Heusler Rh2CuSn, +3.6% biaxial strain in the (001) plane
functional: r²SCAN
cell volume per atom: 15 Å³/atom
measured: unstrained Rh2CuSn (Fm-3m): volume = 14.51 Å³/atom (diffraction)

NaBaHfBiO6 (F-43m)
functional: AM05
cell volume per atom: 14 Å³/atom

rosiaite-type CaSb2O6
functional: PBE
cell volume per atom: 14 Å³/atom
measured: volume = 13.27 Å³/atom (294 K, diffraction)

W4S5Se3 (P3m1), -1% biaxial strain in the (0001) plane
functional: PET-MAD-S 1.6+D3(BJ) (machine-learned potential)
cell volume per atom: 19 Å³/atom